DFT results

At the DFT-PBE level, Al2 Pt1 Ta1 (space group I4/mmm) shows a ρ of 11.20 g/cm³, an average nearest-neighbor distance of 2.815 Å, an a of 4.023 Å, a lattice parameter c of 7.877 Å and a mean Pt-site bond distance (CN = 12) of 2.825 Å.
Measurements on Pt3Ga (Pm-3m) find a = 3.892 Å (γ', AuCu3 type). At the DFT-PBEsol level, L12 Pt$_{3}$Ga (space group Pm-3m) shows a ρ of 18.49 g/cm³, an average nearest-neighbor distance of 2.750 Å, an a of 3.889 Å and a mean Pt-site bond distance (CN = 12) of 2.750 Å.
According to DFT-PBEsol, Ca2 O6 Sn1 Zr1 (space group Amm2) has a ρ of 4.697 g/cm³, an average nearest-neighbor distance of 2.093 Å, an a of 4.050 Å, a b-axis length of 8.090 Å, a lattice parameter c of 8.332 Å and a mean Ca-site bond distance (CN = 4) of 2.442 Å.
At the DFT-PBEsol level, Fe2 O6 Pb1 Sn1 (space group Fm-3m) shows a ρ of 7.993 g/cm³, an average nearest-neighbor distance of 2.064 Å, an a of 7.626 Å and a mean Fe-site bond distance (CN = 6) of 1.906 Å.
In experiments on IrSi (Pnma), the density is 13.067 g/cm³ (MnP type, X-ray density) and a = 5.546 Å (powder, on the paper's own axes). At the DFT-PBEsol level, MnP-type IrSi (space group Pnma) shows a ρ of 13.03 g/cm³, an average nearest-neighbor distance of 2.411 Å, an a of 5.531 Å, a b-axis length of 3.243 Å, a lattice parameter c of 6.262 Å and a mean Ir-site bond distance (CN = 10) of 2.649 Å.
According to DFT-PBEsol, ordered Cd$_{0.5}$Hg$_{0.5}$Te (space group R3m) has a ρ of 6.899 g/cm³, an average nearest-neighbor distance of 2.808 Å, an a of 4.593 Å, a lattice parameter c of 22.46 Å and a mean Te-site bond distance (CN = 4) of 2.811 Å.
At the DFT-PBE level, Al1 In2 Pb1 Sr2 (space group P3m1) shows a ρ of 5.745 g/cm³, an average nearest-neighbor distance of 3.103 Å, an a of 4.977 Å and a mean Al-site bond distance (CN = 3) of 2.901 Å.
At the PBE+D3(BJ) level, Mo2 Nb1 Se8 W1 (space group P-6m2) shows a ρ of 7.593 g/cm³, an average nearest-neighbor distance of 2.544 Å, an a of 3.312 Å, a lattice parameter c of 25.34 Å and a mean Nb-site bond distance (CN = 6) of 2.572 Å.
According to DFT-PBEsol, Y2Sc4AlN7 (space group I4mm) has a ρ of 4.816 g/cm³, an average nearest-neighbor distance of 2.157 Å, an a of 3.237 Å, a lattice parameter c of 31.77 Å and a mean Al-site bond distance (CN = 6) of 2.214 Å.
At the DFT-PBE level, PdFeCo3Ni3 (space group P4mm) shows a ρ of 9.177 g/cm³, an average nearest-neighbor distance of 2.509 Å, an a of 3.591 Å, a lattice parameter c of 7.230 Å and a mean Pd-site bond distance (CN = 12) of 2.573 Å.
According to DFT-PBEsol, O6 Sc1 Y3 (space group R3) has a ρ of 5.008 g/cm³, an average nearest-neighbor distance of 2.157 Å, an a of 5.646 Å, a lattice parameter c of 14.69 Å and a mean Sc-site bond distance (CN = 6) of 2.140 Å.
At the DFT-PBEsol level, β-pyrochlore RbOs$_{2}$O$_{6}$ (+2% biaxial strain in the (001) plane) shows a ρ of 7.042 g/cm³, an average nearest-neighbor distance of 2.045 Å, a shortest Rb nearest-neighbour distance of 3.096 Å, a maximum first-shell bond length around rubidium of 3.218 Å and a lattice strain perpendicular to the (001) planes of -1.589 %.